DFT results

[r²SCAN] BaLaAlHfO6(311) surface (No. 216) (remark: perhaps lowered by a distortion): surface formation energy = 2.01 J m⁻²
[band alignment in G0W0 (on r2SCAN's bands)] Rb4Ca3WO8(10-10) surface (No. 194) (remark: about 0.9 eV less on a face of like energy; a learned potential puts a cut that couldn't be used 0.06 J/m² lower): ionisation energy of the most stable surface (G₀W₀) = 5.31 eV, electron affinity χ at the G_0W_0 level = 0.77 eV
[r2SCAN+U] BaNiO3 (No. 62): average volume per atom = 13.2 Å³ per atom; vs observed: BaNiO3 (P63mc): volume = 13.20 Å³/atom (diffraction)
[G0W0@r2SCAN] Ag2O3 (Fdd2): smallest vertical gap minus band gap by single-shot GW on r2SCAN orbitals = 0.14 eV
[r²SCAN] ThZr2N4(130) surface (No. 63): surface formation energy = 1.28 J m⁻²
[r2SCAN+rVV10] NaSmS2 (No. 166): ρ_calc = 4.23 g/cm^3, formation energy with respect to competing phases = -96 meV/atom
[r2SCAN+rVV10] La4Ir2Te (R-3m): ΔHf = -1.01 eV atom⁻¹
[HSE] Tl8Al4Si2Te3Se11 (No. 1): calculated band gap = 1.32 eV